Relaxed structures from a DFT study of Se on O's site in HfO2 (P42/nmc)

They can include metastable forms and reference structures, such as a clean host or a free molecule. Learned potentials proposed many of the starting structures, and made any amorphous part.

A periodic cell (Hf20O39Se, charge +4), relaxed in HSE06 with forces of up to 0.13 eV/Å left:
60
Lattice="3.5764 7.1528 -5.2019 3.5764 7.1528 5.2019 7.1528 -3.5764 -5.2019" pbc="T T T"
O 9.426 2.635 -7.731
O 7.954 4.622 -7.668
Hf 6.23 4.305 -6.554
Hf 9.802 4.48 -6.421
O 6.491 6.288 -5.759
O 6.07 2.577 -5.569
O 6.457 -0.983 -5.261
O 9.886 2.703 -5.264
O 9.806 6.298 -5.344
O 8.118 8.119 -5.182
O 13.374 9.952 -5.162
O 8.008 4.421 -5.061
O 4.464 4.519 -4.956
O 11.649 8.128 -4.973
O 7.985 1.044 -4.912
Se 5.367 7.316 -4.884
Hf 4.519 2.574 -4.125
Hf 11.626 6.376 -3.979
Hf 7.997 9.758 -3.963
Hf 11.485 10.015 -3.989
Hf 8.136 6.219 -3.928
Hf 8.072 -0.637 -3.788
Hf 8.134 2.812 -3.792
Hf 4.004 5.915 -3.462
O 6.139 6.276 -3.231
O 6.266 2.899 -2.98
O 6.264 9.678 -2.896
O 9.792 9.818 -2.867
O 9.922 6.011 -2.791
O 6.364 -0.895 -2.67
O 9.89 2.879 -2.672
O 4.795 0.984 -2.623
O 8.077 7.864 -2.511
O 8.164 0.949 -2.38
O 7.953 4.607 -2.437
O 4.329 7.835 -2.434
O 8.069 11.75 -2.381
O 4.245 4.345 -2.267
O 11.572 7.769 -2.296
Hf 3.052 1.112 -1.638
Hf 6.15 4.402 -1.379
Hf 6.238 8.051 -1.391
Hf 6.371 0.866 -1.252
Hf 9.651 4.502 -1.283
Hf 9.796 7.91 -1.331
Hf 6.384 11.789 -1.199
Hf 2.476 4.529 -1.1
O 5.889 6.238 -0.564
O 6.307 9.883 -0.379
O 2.574 2.711 -0.264
O 6.351 2.702 -0.302
O 7.968 7.884 0.041
O 7.953 4.616 0.116
O 4.471 4.371 0.264
O 4.409 8.121 0.298
Hf 4.535 6.199 1.159
Hf 8.189 6.285 1.37
O 6.299 6.675 2.084
O 6.253 9.609 2.148
O 4.594 7.829 3.88

A periodic cell (Hf20O39Se, charge +3, net moment 1 μB), relaxed in HSE06 with forces of up to 0.14 eV/Å left:
60
Lattice="3.5764 7.1528 -5.2019 3.5764 7.1528 5.2019 7.1528 -3.5764 -5.2019" pbc="T T T"
O 9.533 2.534 -7.818
O 8.016 4.529 -7.691
Hf 6.289 4.414 -6.508
Hf 9.793 4.452 -6.455
O 6.685 6.234 -5.729
O 5.982 2.608 -5.64
O 6.35 -0.788 -5.293
O 9.979 2.703 -5.328
O 9.843 6.222 -5.348
O 13.415 9.937 -5.243
O 8.058 4.351 -5.069
O 4.507 4.551 -5.054
O 8.176 8.124 -5.084
O 8.075 1.159 -4.922
O 11.621 8.088 -4.881
Se 4.852 8.063 -4.728
Hf 4.496 2.601 -4.062
Hf 7.942 6.226 -4.001
Hf 11.535 9.998 -4.015
Hf 11.612 6.349 -3.866
Hf 7.948 9.805 -3.88
Hf 7.967 -0.394 -3.748
Hf 8.206 2.852 -3.743
Hf 4.161 5.898 -3.575
O 6.276 2.929 -3.081
O 6.129 5.909 -3.103
O 2.661 2.312 -2.98
O 9.817 9.674 -2.94
O 9.809 6.101 -2.804
O 6.182 9.921 -2.805
O 6.368 -0.922 -2.664
O 10.018 2.917 -2.703
O 4.828 0.964 -2.554
O 7.873 7.911 -2.502
O 8.127 11.665 -2.461
O 4.221 4.258 -2.369
O 8.008 4.512 -2.417
O 8.117 1.119 -2.289
O 4.41 7.731 -2.312
O 11.57 7.7 -2.201
Hf 3.103 0.892 -1.526
Hf 6.138 4.427 -1.483
Hf 9.682 7.999 -1.437
Hf 9.625 4.579 -1.278
Hf 6.436 11.746 -1.267
Hf 2.518 4.511 -1.153
Hf 6.16 8.096 -1.211
Hf 6.382 0.856 -1.124
O 5.998 6.202 -0.468
O 6.433 2.734 -0.359
O 6.3 9.945 -0.287
O 2.662 2.62 -0.209
O 8.044 4.624 0.14
O 7.9 7.93 0.107
O 4.439 4.333 0.178
O 4.537 8.101 0.365
Hf 4.57 6.154 1.13
Hf 8.196 6.293 1.345
O 6.311 6.554 2.168
O 4.568 8.049 3.919

A periodic cell (Hf20O39Se, charge +2), relaxed in HSE06 with forces of up to 0.19 eV/Å left:
60
Lattice="3.5764 7.1528 -5.2019 3.5764 7.1528 5.2019 7.1528 -3.5764 -5.2019" pbc="T T T"
O 9.525 2.561 -7.867
O 8.002 4.526 -7.677
Hf 6.293 4.396 -6.5
Hf 9.782 4.445 -6.471
Hf 9.933 7.98 -6.317
O 6.71 6.217 -5.748
O 6.009 2.589 -5.619
O 9.995 2.715 -5.356
O 9.81 6.183 -5.351
O 6.333 -0.769 -5.293
O 13.308 9.822 -5.314
O 8.049 4.332 -5.05
O 4.5 4.522 -5.082
O 8.176 8.094 -5.047
O 8.126 1.142 -4.885
O 11.496 8.057 -4.828
Se 4.819 7.997 -4.699
Hf 4.483 2.598 -4.038
Hf 7.923 6.212 -3.997
Hf 7.961 9.845 -3.964
Hf 11.502 9.977 -4.021
Hf 7.967 -0.438 -3.756
Hf 11.575 6.331 -3.84
Hf 8.193 2.839 -3.726
Hf 4.117 5.885 -3.648
O 6.268 2.936 -3.077
O 6.105 5.877 -3.127
O 9.794 9.679 -2.937
O 6.223 9.983 -2.85
O 9.793 6.085 -2.783
O 6.348 -0.906 -2.667
O 10.025 2.907 -2.724
O 4.794 0.985 -2.522
O 7.85 7.892 -2.494
O 8.159 11.691 -2.476
O 4.217 4.271 -2.391
O 8.009 4.494 -2.376
O 8.097 1.092 -2.268
O 4.426 7.766 -2.299
O 11.554 7.716 -2.181
Hf 3.067 0.932 -1.453
Hf 6.112 4.449 -1.486
Hf 9.65 7.994 -1.443
Hf 6.45 11.713 -1.343
Hf 2.524 4.524 -1.167
Hf 9.641 4.548 -1.224
Hf 6.162 8.111 -1.221
O 6.063 6.237 -0.473
O 6.393 2.733 -0.372
O 2.834 2.731 -0.326
O 6.281 9.957 -0.305
O 7.906 7.957 0.119
O 4.551 4.413 0.178
O 8.065 4.617 0.183
O 4.539 8.111 0.359
Hf 4.586 6.193 1.135
Hf 8.165 6.315 1.36
O 6.303 6.59 2.168
O 6.222 9.465 2.203
O 4.562 8.074 3.885

A periodic cell (Hf20O39Se, charge +1, net moment 1 μB), relaxed in HSE06 with forces of up to 0.16 eV/Å left:
60
Lattice="3.5764 7.1528 -5.2019 3.5764 7.1528 5.2019 7.1528 -3.5764 -5.2019" pbc="T T T"
O 9.515 2.534 -7.882
O 9.87 6.211 -7.849
O 7.981 4.488 -7.676
Hf 6.288 4.386 -6.487
Hf 9.724 4.436 -6.473
Hf 9.896 7.934 -6.272
O 6.716 6.218 -5.8
O 6.1 2.583 -5.58
O 10.009 2.738 -5.362
O 6.342 -0.782 -5.294
O 9.804 6.132 -5.314
O 13.318 9.814 -5.323
O 8.03 4.333 -5.021
O 4.527 4.533 -5.042
O 8.168 8.07 -5.028
O 8.199 1.098 -4.829
O 11.494 7.989 -4.768
Se 4.884 8.025 -4.73
Hf 4.51 2.609 -4.053
Hf 7.896 6.24 -4.013
Hf 7.95 9.835 -3.978
Hf 11.498 9.932 -4.029
Hf 7.919 -0.466 -3.726
Hf 8.131 2.815 -3.72
Hf 11.53 6.247 -3.69
Hf 4.132 5.921 -3.631
O 6.13 5.913 -3.095
O 2.733 2.478 -3.037
O 6.247 2.955 -3.036
O 9.785 9.668 -2.923
O 6.201 10.045 -2.904
O 9.66 6.207 -2.765
O 9.953 2.79 -2.739
O 4.775 0.977 -2.513
O 7.802 7.98 -2.503
O 8.162 11.704 -2.424
O 4.274 4.374 -2.317
O 8.049 4.447 -2.342
O 8.031 1.054 -2.225
O 4.383 7.743 -2.231
O 11.536 7.707 -2.102
Hf 2.965 0.95 -1.546
Hf 6.156 4.46 -1.433
Hf 9.603 7.995 -1.449
Hf 9.729 4.525 -1.259
Hf 6.426 11.694 -1.339
Hf 2.543 4.53 -1.164
Hf 6.144 8.09 -1.215
O 2.949 2.734 -0.406
O 6.378 2.703 -0.351
O 6.133 6.245 -0.431
O 6.389 9.926 -0.374
O 7.954 7.958 0.111
O 4.592 4.452 0.248
O 8.078 4.578 0.189
O 4.611 8.127 0.386
Hf 4.555 6.231 1.2
Hf 8.151 6.284 1.32
O 6.329 6.565 2.138
O 4.485 8.229 3.206

A periodic cell (Hf20O39Se), relaxed in HSE06 with forces of up to 0.19 eV/Å left:
60
Lattice="3.5764 7.1528 -5.2019 3.5764 7.1528 5.2019 7.1528 -3.5764 -5.2019" pbc="T T T"
O 9.861 2.511 -8.084
O 8.243 4.523 -7.659
Hf 6.454 4.5 -6.636
Hf 9.927 4.396 -6.435
O 9.684 6.233 -5.632
O 9.775 2.578 -5.525
O 6.212 2.774 -5.478
O 6.236 6.154 -5.361
O 8.071 4.435 -5.055
O 7.951 0.861 -4.98
O 7.979 8 -5.005
O 11.447 7.968 -4.896
O 4.241 4.393 -4.783
Hf 8.004 2.716 -3.962
Hf 8.014 6.226 -4.001
Hf 8.15 9.75 -3.993
Hf 11.675 9.805 -3.996
Hf 11.645 6.203 -3.899
Hf 4.461 2.593 -3.791
Hf 4.598 5.934 -3.658
Hf 8.32 -0.612 -3.627
O 9.78 6.011 -3.074
O 6.346 -0.574 -3.046
O 9.804 2.821 -3.012
O 6.268 2.472 -2.931
O 9.873 9.966 -2.864
O 2.654 2.693 -2.763
O 6.308 6.304 -2.703
O 6.526 9.983 -2.692
O 7.825 4.376 -2.468
O 8.118 8.063 -2.457
O 8.186 0.948 -2.28
O 4.437 0.957 -2.342
O 11.515 7.952 -2.344
O 4.509 4.384 -2.195
O 4.557 8.294 -2.176
O 8.109 11.959 -2.115
Hf 9.681 4.443 -1.614
Hf 6.3 0.873 -1.378
Hf 2.713 0.842 -1.29
Hf 2.554 4.407 -1.32
Hf 6.375 8.071 -1.29
Hf 9.787 8.127 -1.259
Hf 6.369 11.592 -1.168
Hf 6.255 4.541 -1.092
O 9.357 6.284 -0.596
O 9.417 2.65 -0.452
O 6.191 2.639 -0.287
O 6.216 6.37 -0.16
O 6.132 9.781 -0.164
O 2.747 2.723 -0.133
O 8.02 8.13 0.225
O 7.855 4.466 0.267
O 4.293 8.007 0.32
Se 0.53 0.906 0.358
O 4.613 4.486 0.428
Hf 8.17 6.259 1.218
Hf 4.56 6.275 1.414
O 6.404 6.283 2.405
O 4.526 8.009 2.826

A periodic cell (Hf20O39Se, charge -1, net moment 1 μB), relaxed in HSE06 with forces of up to 0.40 eV/Å left:
60
Lattice="3.5764 7.1528 -5.2019 3.5764 7.1528 5.2019 7.1528 -3.5764 -5.2019" pbc="T T T"
O 9.854 2.506 -8.105
O 8.245 4.514 -7.642
Hf 6.461 4.509 -6.622
Hf 9.915 4.379 -6.427
O 9.769 6.225 -5.654
O 9.666 2.555 -5.558
O 6.24 2.789 -5.482
O 6.221 6.162 -5.293
O 8.093 7.965 -5.08
O 7.933 0.799 -5.002
O 8.074 4.461 -5.034
Se 7.564 -2.672 -4.881
O 11.467 7.975 -4.913
O 4.197 4.424 -4.73
Hf 8.007 2.681 -3.971
Hf 7.992 6.251 -3.975
Hf 8.145 9.713 -4.02
Hf 11.651 9.82 -3.997
Hf 11.61 6.18 -3.943
Hf 4.425 2.615 -3.773
Hf 8.383 -0.702 -3.631
Hf 4.631 6.006 -3.643
O 6.352 -0.581 -3.07
O 9.765 5.978 -3.099
O 6.249 2.403 -2.98
O 9.816 2.822 -3.042
O 9.842 10.007 -2.86
O 2.614 2.721 -2.774
O 6.345 6.225 -2.604
O 6.604 10.052 -2.635
O 8.156 8.038 -2.515
O 4.401 0.966 -2.354
O 7.795 4.288 -2.443
O 11.474 7.975 -2.383
O 8.202 0.922 -2.319
O 4.504 4.393 -2.17
O 4.56 8.254 -2.177
O 8.109 12.056 -2.021
Hf 9.657 4.429 -1.654
Hf 6.303 0.872 -1.416
Hf 2.514 4.406 -1.369
Hf 6.419 8.088 -1.353
Hf 2.692 0.847 -1.218
Hf 9.793 8.124 -1.234
Hf 6.239 4.589 -1.052
Hf 6.345 11.608 -1.139
O 9.276 6.283 -0.638
O 9.323 2.673 -0.487
O 6.196 2.643 -0.308
O 6.107 9.757 -0.167
O 2.794 2.737 -0.145
O 6.212 6.433 -0.115
O 8.041 8.168 0.195
O 7.793 4.494 0.321
O 4.228 7.961 0.336
O 4.641 4.502 0.481
Hf 8.169 6.296 1.225
Hf 4.602 6.28 1.469
O 6.428 6.274 2.457
O 4.541 8.021 2.826

A periodic cell (Hf20O39Se, charge -2), relaxed in HSE06 with forces of up to 0.24 eV/Å left:
60
Lattice="3.5764 7.1528 -5.2019 3.5764 7.1528 5.2019 7.1528 -3.5764 -5.2019" pbc="T T T"
O 9.718 2.459 -8.087
O 8.25 4.514 -7.651
Hf 6.504 4.559 -6.613
Hf 9.965 4.28 -6.444
O 9.628 6.188 -5.705
O 9.506 2.559 -5.466
O 6.153 2.818 -5.519
O 6.454 6.264 -5.509
O 8.094 8.089 -5.052
O 8.013 4.43 -4.995
O 7.82 0.838 -4.888
O 4.239 4.542 -4.774
O 11.296 7.97 -4.814
Hf 8.076 6.279 -4.11
Hf 11.613 9.867 -4.072
Hf 8.197 9.791 -3.982
Hf 4.526 2.672 -3.906
Hf 8.033 2.698 -3.914
Hf 11.671 6.229 -3.849
Hf 8.299 -0.667 -3.672
Hf 4.533 6.009 -3.318
O 6.371 -0.656 -3.054
O 9.774 5.929 -3.107
O 6.288 2.254 -3.038
O 9.859 2.743 -2.966
O 9.919 9.923 -2.872
O 2.718 2.62 -2.831
O 6.435 6.286 -2.695
O 6.537 9.943 -2.736
O 8.182 8.078 -2.498
O 4.457 0.85 -2.409
O 7.803 4.232 -2.396
O 4.637 4.063 -2.328
O 8.217 0.836 -2.222
O 11.59 7.768 -2.234
O 4.592 8.245 -2.244
O 8.168 11.856 -2.207
Hf 9.65 4.449 -1.59
Hf 2.748 0.933 -1.353
Hf 6.304 0.871 -1.39
Hf 2.813 4.486 -1.323
Hf 6.445 8.099 -1.343
Hf 9.873 8.124 -1.249
Hf 6.448 11.639 -1.208
Hf 6.195 4.691 -1.109
O 9.391 6.267 -0.607
O 9.321 2.635 -0.493
O 6.211 2.718 -0.333
O 2.75 2.723 -0.158
O 6.136 9.823 -0.208
O 6.289 6.478 -0.091
O 8.064 8.141 0.158
Se 0.607 0.778 0.309
O 4.515 4.528 0.339
O 7.835 4.537 0.26
O 4.241 8.019 0.313
Hf 8.175 6.327 1.232
Hf 4.592 6.32 1.387
O 6.382 6.243 2.353
O 4.538 8.016 2.8

A periodic cell (Hf20O39Se, charge -3, net moment 1 μB), relaxed in HSE06 with forces of up to 0.24 eV/Å left:
60
Lattice="3.5764 7.1528 -5.2019 3.5764 7.1528 5.2019 7.1528 -3.5764 -5.2019" pbc="T T T"
O 9.622 2.688 -8.02
O 8.2 4.669 -7.615
Hf 6.47 4.581 -6.614
Hf 9.935 4.287 -6.447
O 9.651 6.204 -5.692
O 6.163 2.824 -5.528
O 6.496 6.275 -5.542
O 9.593 2.56 -5.399
O 8.106 8.093 -5.062
O 8.03 4.424 -4.996
O 7.821 0.848 -4.907
O 11.341 7.962 -4.852
O 4.223 4.497 -4.754
Hf 8.061 6.286 -4.105
Hf 11.585 9.849 -4.086
Hf 8.193 9.793 -4.008
Hf 4.537 2.64 -3.888
Hf 8.061 2.698 -3.916
Hf 11.648 6.216 -3.864
Hf 8.297 -0.687 -3.718
Hf 4.456 5.891 -3.244
O 6.376 -0.659 -3.078
O 6.321 2.198 -3.072
O 9.756 5.936 -3.093
O 2.704 2.589 -2.86
O 9.852 2.742 -2.92
O 9.911 9.97 -2.884
O 6.536 9.923 -2.765
O 6.429 6.303 -2.72
O 8.21 8.082 -2.51
O 4.459 0.835 -2.411
O 7.815 4.221 -2.393
O 11.582 7.812 -2.296
O 8.228 0.808 -2.242
O 4.711 3.908 -2.242
O 4.581 8.256 -2.192
O 8.137 11.861 -2.183
Hf 9.658 4.453 -1.544
Hf 6.314 0.862 -1.406
Hf 2.726 0.954 -1.361
Hf 2.843 4.531 -1.405
Hf 6.457 8.09 -1.378
Hf 9.889 8.125 -1.243
Hf 6.42 11.619 -1.198
Hf 6.208 4.693 -1.126
O 9.436 6.27 -0.584
O 9.336 2.627 -0.469
O 6.25 2.698 -0.335
O 2.743 2.729 -0.179
O 6.12 9.796 -0.227
O 6.279 6.497 -0.109
O 8.075 8.137 0.143
Se 0.67 0.687 0.347
O 7.863 4.54 0.261
O 4.2 8.021 0.333
O 4.562 4.52 0.358
Hf 8.15 6.325 1.254
Hf 4.538 6.317 1.361
O 6.32 6.283 2.329
O 4.502 8.048 2.82

A periodic cell (Hf20O39Se, charge -2), relaxed in HSE06 with forces of up to 0.11 eV/Å left:
60
Lattice="3.5764 7.1528 -5.2019 3.5764 7.1528 5.2019 7.1528 -3.5764 -5.2019" pbc="T T T"
O 9.49 2.587 -7.855
O 7.94 4.527 -7.717
Hf 9.665 4.455 -6.561
Hf 6.288 4.535 -6.472
Hf 9.863 7.901 -6.33
O 5.787 2.704 -5.809
O 6.758 6.3 -5.696
O 9.76 6.1 -5.36
O 13.249 9.774 -5.355
O 9.984 2.805 -5.289
O 7.761 1.266 -5.096
O 7.974 4.277 -5.087
O 4.511 4.632 -5.005
O 8.174 8.196 -5.007
O 11.462 7.96 -4.848
Se 4.713 8.004 -4.707
Hf 4.557 2.684 -4.057
Hf 11.491 9.895 -4.116
Hf 8.123 -0.343 -3.894
Hf 7.955 6.276 -3.949
Hf 7.79 9.878 -3.813
Hf 8.33 2.746 -3.74
Hf 11.684 6.239 -3.73
Hf 4.16 5.967 -3.524
O 6.314 2.979 -3.174
O 6.176 5.885 -3.063
O 9.768 9.6 -3.086
O 2.838 2.543 -2.914
O 9.747 6.302 -2.838
O 6.392 -0.951 -2.738
O 10.096 2.88 -2.631
O 6.08 9.761 -2.631
O 4.717 0.922 -2.466
O 8.153 4.477 -2.421
O 7.818 7.923 -2.441
O 8.123 11.595 -2.416
O 8.006 1.097 -2.292
O 4.298 4.406 -2.211
O 11.643 7.745 -2.195
O 4.369 7.554 -1.985
Hf 2.851 0.971 -1.491
Hf 6.265 4.459 -1.457
Hf 9.737 8.047 -1.467
Hf 6.343 11.694 -1.369
Hf 9.848 4.56 -1.271
Hf 6.142 8.124 -1.125
Hf 2.546 4.581 -1.049
O 6.587 2.674 -0.565
O 6.253 6.21 -0.361
O 2.696 2.776 -0.211
O 9.836 6.401 -0.175
O 6.282 9.988 -0.204
O 4.761 4.335 0.22
O 8.11 4.574 0.169
O 7.914 8.022 0.204
O 4.719 8.051 0.486
Hf 4.548 6.099 1.199
Hf 8.153 6.301 1.283
O 6.269 6.451 2.27
O 4.507 8.377 3.038

A periodic cell (Hf20O39Se, charge -4), relaxed in HSE06:
60
Lattice="3.5764 7.1528 -5.2019 3.5764 7.1528 5.2019 7.1528 -3.5764 -5.2019" pbc="T T T"
O 9.878 2.47 -8.097
O 8.252 4.374 -7.595
Hf 6.495 4.497 -6.588
Hf 9.951 4.288 -6.445
O 10.138 6.169 -5.807
O 9.601 2.482 -5.551
O 6.308 2.791 -5.446
O 6.2 6.15 -5.319
O 8.249 7.792 -5.154
O 8.2 4.531 -5.073
O 7.917 0.724 -5.036
Se 7.561 -2.738 -4.896
O 11.46 8.044 -4.917
Hf 11.572 6.165 -4.073
Hf 8.121 9.562 -4.06
Hf 7.989 2.769 -3.981
Hf 11.653 9.87 -3.971
Hf 7.763 6.169 -3.824
Hf 8.428 -0.778 -3.654
Hf 4.587 2.824 -3.71
Hf 4.741 5.906 -3.643
O 9.727 5.948 -3.197
O 6.331 -0.594 -3.147
O 9.833 2.809 -3.023
O 6.354 2.3 -2.926
O 2.607 2.841 -2.92
O 9.786 9.998 -2.826
O 6.67 10.107 -2.657
O 8.212 7.995 -2.532
O 8.212 0.838 -2.369
O 4.387 1.014 -2.391
O 7.823 4.306 -2.39
O 11.404 7.998 -2.429
O 6.303 6.232 -2.35
O 4.562 8.231 -2.229
O 4.479 4.346 -2.067
O 8.13 12.119 -1.941
Hf 9.723 4.484 -1.719
Hf 2.445 4.377 -1.452
Hf 6.319 0.836 -1.415
Hf 6.436 8.151 -1.436
Hf 9.8 8.15 -1.219
Hf 6.289 11.675 -1.17
Hf 2.739 0.82 -1.099
Hf 6.22 4.632 -0.931
O 9.232 6.302 -0.667
O 9.206 2.76 -0.532
O 6.177 2.642 -0.303
O 5.908 9.762 -0.336
O 2.865 2.75 -0.206
O 6.235 6.533 0.002
O 8.046 8.318 0.154
O 7.73 4.574 0.437
O 4.168 7.843 0.351
O 7.505 11.598 0.459
O 4.713 4.491 0.579
Hf 8.126 6.476 1.197
Hf 4.665 6.266 1.545
O 6.505 6.236 2.534
O 4.622 8.058 2.797

A periodic cell (Hf20O39Se, charge +6), relaxed in DD-RSH-CAM with forces of up to 0.11 eV/Å left:
60
Lattice="3.5764 7.1528 -5.2019 3.5764 7.1528 5.2019 7.1528 -3.5764 -5.2019" pbc="T T T"
O 9.823 3.14 -8.374
O 7.882 4.464 -7.553
Hf 9.837 4.48 -6.481
Hf 6.207 4.551 -6.412
O 10.148 6.349 -5.682
O 9.673 2.633 -5.649
O 6.252 2.711 -5.344
O 6.123 6.419 -5.265
O 8.086 4.61 -5.013
O 8.163 8.124 -5.015
O 11.866 8.212 -4.963
O 7.954 0.868 -4.947
O 4.404 4.424 -4.939
Se 6.52 -2.624 -4.471
Hf 7.943 2.76 -4.007
Hf 11.716 6.226 -4.04
Hf 4.478 2.569 -3.947
Hf 7.945 6.375 -3.905
Hf 4.594 6.085 -3.776
Hf 8.047 9.807 -3.778
Hf 11.421 9.761 -3.673
Hf 8.24 -0.694 -3.641
O 6.225 -1.281 -3.171
O 9.801 2.699 -3.05
O 9.829 6.248 -3.098
O 2.825 2.671 -2.685
O 6.13 2.702 -2.703
O 6.279 6.195 -2.689
O 9.715 9.731 -2.622
O 6.371 9.961 -2.615
O 7.905 4.401 -2.467
O 4.587 0.701 -2.383
O 8.034 0.898 -2.354
O 8.007 7.957 -2.366
O 4.617 8.099 -2.443
O 11.642 8.088 -2.375
O 8.079 11.707 -2.361
O 4.316 4.691 -2.316
Hf 9.835 4.486 -1.996
Hf 2.783 0.904 -1.426
Hf 6.115 4.452 -1.392
Hf 9.82 8.052 -1.255
Hf 6.328 1.088 -1.16
Hf 6.245 7.946 -1.244
Hf 6.324 11.601 -1.227
Hf 2.567 4.269 -1.131
O 10.356 3.079 -0.486
O 10.133 5.926 -0.512
O 6.308 6.087 -0.075
O 6.285 9.743 -0.136
O 2.409 2.44 -0.025
O 6.393 2.844 -0.023
O 4.446 7.925 0.134
O 4.285 4.333 0.224
O 8.174 7.919 0.223
O 8.437 4.435 0.375
Hf 4.47 6.144 1.247
Hf 7.825 6.273 1.447
O 6.163 6.313 2.517
O 4.594 8.156 2.632

A periodic cell (Hf20O39Se, charge +5, net moment 1 μB), relaxed in DD-RSH-CAM with forces of up to 0.12 eV/Å left:
60
Lattice="3.5764 7.1528 -5.2019 3.5764 7.1528 5.2019 7.1528 -3.5764 -5.2019" pbc="T T T"
O 9.869 3.047 -8.382
O 7.977 4.463 -7.574
Hf 6.243 4.549 -6.459
Hf 9.887 4.512 -6.467
O 9.691 2.635 -5.656
O 10.171 6.362 -5.567
O 6.259 2.722 -5.403
O 6.077 6.369 -5.266
O 8.061 8.009 -5.095
O 8.096 4.618 -5.049
O 7.95 0.859 -4.932
O 4.387 4.396 -4.893
O 12.038 8.209 -4.889
Se 6.554 -2.62 -4.46
Hf 7.975 2.761 -4.052
Hf 11.735 6.266 -4.016
Hf 4.485 2.534 -3.915
Hf 7.923 6.334 -3.907
Hf 8.041 9.694 -3.896
Hf 11.418 9.785 -3.757
Hf 4.609 5.984 -3.697
Hf 8.224 -0.673 -3.594
O 9.799 2.762 -3.05
O 9.831 6.287 -3.064
O 6.247 -0.855 -2.905
O 6.216 2.666 -2.791
O 2.775 2.717 -2.702
O 6.295 6.206 -2.659
O 9.697 9.79 -2.698
O 6.417 9.966 -2.641
O 4.473 0.847 -2.454
O 7.911 4.441 -2.545
O 8.012 7.971 -2.412
O 4.596 8.132 -2.385
O 8.12 0.913 -2.295
O 11.625 8.12 -2.337
O 8.067 11.84 -2.267
O 4.412 4.598 -2.232
Hf 9.821 4.535 -2.016
Hf 2.749 0.886 -1.413
Hf 6.243 0.917 -1.366
Hf 6.267 4.379 -1.271
Hf 9.817 8.081 -1.289
Hf 6.261 7.91 -1.229
Hf 6.354 11.498 -1.206
Hf 2.587 4.281 -1.141
O 9.973 5.941 -0.486
O 10.393 3.272 -0.42
O 6.272 2.6 -0.119
O 6.231 6.147 -0.103
O 6.301 9.691 -0.139
O 2.416 2.445 -0.031
O 7.968 4.371 0.235
O 8.175 7.909 0.189
O 4.423 7.951 0.191
O 4.307 4.323 0.3
Hf 4.498 6.152 1.28
Hf 7.913 6.2 1.379
O 6.251 6.29 2.48
O 4.591 8.138 2.677

A periodic cell (Hf20O39Se, charge +4), relaxed in DD-RSH-CAM with forces of up to 0.24 eV/Å left:
60
Lattice="3.5764 7.1528 -5.2019 3.5764 7.1528 5.2019 7.1528 -3.5764 -5.2019" pbc="T T T"
O 9.429 2.633 -7.738
O 7.955 4.621 -7.664
Hf 6.23 4.306 -6.559
Hf 9.801 4.478 -6.421
O 6.481 6.292 -5.762
O 6.071 2.58 -5.573
O 6.454 -0.979 -5.265
O 9.885 2.704 -5.267
O 9.806 6.294 -5.345
O 8.12 8.117 -5.182
O 13.368 9.945 -5.166
O 8.008 4.425 -5.056
O 11.643 8.122 -4.971
O 7.992 1.043 -4.908
O 4.452 4.512 -4.949
Se 5.367 7.311 -4.894
Hf 4.523 2.573 -4.126
Hf 11.624 6.373 -3.977
Hf 7.995 9.758 -3.968
Hf 11.485 10.008 -3.99
Hf 8.137 6.218 -3.925
Hf 8.071 -0.633 -3.787
Hf 8.133 2.814 -3.793
Hf 4.007 5.915 -3.461
O 6.142 6.285 -3.245
O 2.679 2.459 -3.055
O 6.266 2.899 -2.981
O 6.262 9.677 -2.901
O 9.789 9.825 -2.873
O 9.919 6.014 -2.79
O 6.364 -0.894 -2.676
O 9.886 2.881 -2.674
O 4.792 0.982 -2.619
O 8.077 7.865 -2.509
O 8.161 0.947 -2.376
O 7.952 4.605 -2.433
O 4.329 7.831 -2.419
O 8.067 11.753 -2.374
O 4.25 4.359 -2.259
O 11.568 7.771 -2.293
Hf 3.051 1.116 -1.642
Hf 6.152 4.402 -1.376
Hf 6.238 8.05 -1.393
Hf 6.368 0.862 -1.251
Hf 9.65 4.5 -1.283
Hf 9.794 7.913 -1.33
Hf 6.382 11.782 -1.198
Hf 2.476 4.532 -1.103
O 5.898 6.238 -0.563
O 6.306 9.877 -0.381
O 2.586 2.716 -0.272
O 6.354 2.7 -0.306
O 7.975 7.887 0.044
O 7.96 4.611 0.121
O 4.475 4.373 0.27
O 4.407 8.12 0.306
Hf 4.535 6.201 1.155
Hf 8.185 6.286 1.369
O 6.299 6.672 2.084
O 4.596 7.828 3.886

A periodic cell (Hf20O39Se, charge +3, net moment 1 μB), relaxed in DD-RSH-CAM with forces of up to 0.22 eV/Å left:
60
Lattice="3.5764 7.1528 -5.2019 3.5764 7.1528 5.2019 7.1528 -3.5764 -5.2019" pbc="T T T"
O 9.543 2.537 -7.831
O 8.016 4.522 -7.69
Hf 6.291 4.412 -6.511
Hf 9.791 4.456 -6.458
O 6.699 6.227 -5.733
O 5.985 2.607 -5.636
O 9.846 6.223 -5.352
O 6.339 -0.789 -5.297
O 9.978 2.707 -5.337
O 13.406 9.929 -5.25
O 8.063 4.356 -5.062
O 8.172 8.122 -5.084
O 4.499 4.541 -5.048
O 8.09 1.157 -4.918
O 11.614 8.086 -4.879
Se 4.881 8.075 -4.763
Hf 4.495 2.602 -4.058
Hf 7.952 6.225 -4.004
Hf 11.532 9.991 -4.011
Hf 11.609 6.347 -3.868
Hf 7.949 9.803 -3.875
Hf 7.963 -0.39 -3.737
Hf 8.201 2.851 -3.744
Hf 4.174 5.915 -3.584
O 6.272 2.929 -3.078
O 6.142 5.913 -3.098
O 2.661 2.317 -2.973
O 9.813 9.675 -2.943
O 9.811 6.096 -2.798
O 6.183 9.923 -2.809
O 6.36 -0.918 -2.67
O 10.015 2.913 -2.705
O 4.818 0.964 -2.548
O 7.874 7.912 -2.498
O 8.125 11.667 -2.452
O 4.229 4.282 -2.373
O 8.004 4.506 -2.413
O 8.113 1.116 -2.284
O 4.413 7.738 -2.291
O 11.569 7.709 -2.204
Hf 3.102 0.879 -1.531
Hf 6.138 4.427 -1.483
Hf 9.683 7.998 -1.435
Hf 9.619 4.571 -1.273
Hf 6.431 11.742 -1.263
Hf 2.523 4.522 -1.165
Hf 6.162 8.089 -1.206
Hf 6.376 0.86 -1.124
O 5.997 6.195 -0.46
O 6.436 2.738 -0.362
O 6.299 9.939 -0.287
O 2.663 2.617 -0.222
O 8.05 4.62 0.147
O 7.901 7.936 0.113
O 4.427 4.331 0.185
O 4.536 8.098 0.372
Hf 4.562 6.153 1.127
Hf 8.19 6.295 1.345
O 6.305 6.55 2.168
O 4.563 8.045 3.905
